{"compound": "Ag4SrAs2", "space_group": "R-3m, no. 166", "method": "LDA", "atomic volume [A^3/atom]": 19.4}
{"compound": "CaCu2O3", "space_group": "Pmmn, no. 59", "method": "PBEsol", "E_f [eV per atom]": -1.41}
{"compound": "Mg2AuCu", "space_group": "P4/mmm, no. 123", "method": "HISS+SOC", "density of states N(E) averaged over approximately EF ± 0.2 eV [states/eV per atom]": 0.238, "Fermi-surface average of vF [10⁵ m/s]": 12.74}
{"compound": "Ru2PdPtO8", "space_group": "Immm, no. 71", "method": "LDA", "density of states N(E) averaged over approximately EF ± 0.4 eV [states/eV per atom]": 0.590}
{"compound": "Cd4Hg2S3Se3", "space_group": "Cm", "method": "HISS", "computed bandgap energy [eV]": 1.57}
{"compound": "LiRhTe2", "space_group": "P-3m1, no. 164", "method": "PBEsol+DMFT", "maximum dynamically screened moment of a d shell in the paramagnetic state [μB]": 0.050, "instantaneous d-shell moment (maximum over sites) [μB]": 1.134, "m*/m_band": 1.051}
{"compound": "CaCu", "space_group": "Cmcm, no. 63", "method": "LDA", "density of states N(E) averaged over approximately EF ± 0.2 eV [states/eV per atom]": 0.538, "Fermi-surface average of vF [10⁵ m/s]": 5.425}
{"compound": "Cu2NiPbO4", "space_group": "P2/m, no. 10", "system": "lattice parameters set to Cu2NiSnO4 values", "method": "r2SCAN", "magnetic moment per atom [μB per atom]": 0.25}
{"compound": "HP1-SiS2", "space_group": "P21/c", "method": "rVV10", "remark": "without LO-TO splitting", "top zone-centre optical mode [cm-1]": 569, "experimental value": "SiS2 (bulk chain structure of edge-sharing tetrahedra, Ibam): highest zone-centre phonon 630 cm⁻¹ (Raman)"}
{"compound": "B2 MgY", "method": "LDA", "atomic volume [A^3/atom]": 25.4, "experimental value": "volume 27.37 Å³/atom (diffraction)"}
{"compound": "BaSb2B2O7", "space_group": "R32, no. 155", "method": "PET-OMAD-S (machine-learned potential)", "polycrystalline shear modulus in the Voigt-Reuss-Hill approximation [GPa]": 17.71, "E_VRH [GPa]": 49.46, "elastic stiffness c11 [GPa]": 145.1, "elastic stiffness c12 [GPa]": 87.68, "elastic stiffness c13 [GPa]": 45.72, "elastic stiffness c33 [GPa]": 99.91}
{"compound": "krypton (Kr)", "space_group": "Pm-3n, no. 223", "system": "1.5 GPa", "method": "HSE06+D3", "unit-cell parameter a [Å]": 6.907, "density ρ [g/cm^3]": 3.378, "average nearest-neighbour interatomic distance [Å]": 3.556, "distance from krypton to the closest atom in its first coordination shell [Å]": 3.454, "longest Kr–neighbour distance in the first coordination sphere [Å]": 4.230, "volume change [%]": -29.39, "experimental value": "Kr (solid, Fm-3m) at ambient pressure: density 2823 kg/m³ (117 K)"}
{"compound": "ZrV3Ru4", "space_group": "Im-3m, no. 229", "method": "r2SCAN", "E_f [eV per atom]": -0.33}
{"compound": "SrInF6", "space_group": "Fm-3m", "method": "LDA", "atomic volume [A^3/atom]": 20.9}
{"compound": "Pt3Pd3Ag3CdIn2", "space_group": "Cmm2, no. 35", "method": "r2SCAN", "Debye temperature ΘD from the average sound velocity [K]": 247.8}
{"compound": "Au2SiSe3", "space_group": "Cmc2_1, no. 36", "method": "LAK", "remark": "doubtful: it includes the strain energy of another functional's geometry", "E_f [eV per atom]": -0.29}
{"compound": "MgCd3Zn3Se7", "space_group": "R3m, no. 160", "method": "revM11", "remark": "doubtful: the k-mesh, or the interpolation on it, may be too coarse", "computed direct gap Eg,dir [eV]": 10.24}
{"compound": "CaInAlF6", "space_group": "P312, no. 149", "method": "HISS", "atomic volume [A^3/atom]": 17.4}
{"compound": "MgPb4TeS3Se", "space_group": "Cm, no. 8", "method": "HSE06", "E_f [eV per atom]": -0.68}
{"compound": "Tl2KGaF6", "space_group": "Fm-3m, no. 225", "method": "HSE06", "atomic volume [A^3/atom]": 17.6}
{"compound": "W2V3", "space_group": "Fmmm, no. 69", "system": "lattice parameters set to Ta2V3 values", "method": "PBEsol", "density of states N(E) averaged over approximately EF ± 0.2 eV [states/eV per atom]": 1.083}
{"compound": "Au5ZnAl2", "space_group": "Cmmm, no. 65", "method": "PBEsol", "atomic volume [A^3/atom]": 16.1}
{"compound": "Al4P3Sb", "space_group": "Amm2, no. 38", "system": "[100] axis strained uniaxially by -2.4%", "method": "r2SCAN", "unit-cell parameter a [Å]": 3.895, "b lattice parameter [Å]": 8.001, "unit cell dimension c [Å]": 11.42, "density ρ [g/cm^3]": 3.010, "average nearest-neighbour interatomic distance [Å]": 2.399, "distance from phosphorus to the closest atom in its first coordination shell [Å]": 2.356}
{"compound": "BaOs2O6", "space_group": "P-31m, no. 162", "method": "optB86b-vdW", "atomic volume [A^3/atom]": 15.1}